| compound | space group | case | method | theoretical band gap Eg [eV] | observed |
|---|---|---|---|---|---|
| ZnSe | P63/mmc | - | LAK | 0.28 | ZnSe (F-43m): band gap = 2.67 eV (300 K, direct) |
| InGaN2 | P-4m2 | - | DFT (LDA) | 0.39 | In0.5Ga0.5N (alloy, wurtzite, P63mc): band gap = 1.75 eV (film, 295 K, optical absorption) |
| zinc-blende InP | F-43m | at 8 GPa | GW (G0W0@PBE) | 1.81 | InP (F-43m) at ambient pressure: band gap = 1.35 eV (300 K) |
| iron diarsenide | Pnnm | -3% uniaxial strain parallel to [100] | LDA (VWN) | 0.26 | unstrained FeAs2 (marcasite, Pnnm): band gap = 0.2 eV |
| ordered AlSe0.5S0.5 | R3m | lattice fixed to that of Ga2SeS | PBEsol+D3(BJ) | 0.74 | - |
| ordered Cs0.25K0.75Cl | Pm-3m | - | GW (G0W0@PBE) | 7.38 | - |
| AlBN2 | P3m1 | biaxially strained by +2.4% in the (10-10) plane, cell otherwise fixed | hybrid DFT (HSE06) | 5.24 | - |
| layered LiRhO2 | R-3m | - | HSE06@PBE | 3.28 | - |
| zinc-blende cadmium monosulfide | F-43m | - | SCAN | 1.46 | band gap = 2.4 eV (sphalerite) |
| gallium monophosphide | - | +0.8% biaxial strain parallel to (001) | DFT (PBEsol) | 1.33 | unstrained GaP (F-43m): band gap = 2.26 eV (300 K) |
| GeSSe | P3m1 | -1.5% uniaxial strain parallel to [0001] | hybrid DFT (HSE06) | 0.69 | - |
| cubic sodium monosulfide | - | +3% biaxial strain parallel to (110) | DFT (PBEsol) | 2.21 | - |
| ordered Sc0.5Ga0.5N | P3m1 | - | PBE0 | 4.19 | - |
| 2H-elemental silicon | - | - | hybrid DFT (HSE06) | 0.99 | band gap = 1.2 eV (4-layer polytype, optical transmission) |
| CaNi2As2 | I4/mmm | - | vdW-DF | 0.00 | band gap = 0 eV (a metal, no gap) |
| zinc-blende cadmium(II) selenide | F-43m | pressure: 1 GPa | hybrid DFT (HSE06) | 1.28 | CdSe (zincblende, F-43m) at ambient pressure: band gap = 1.7 eV (300 K) |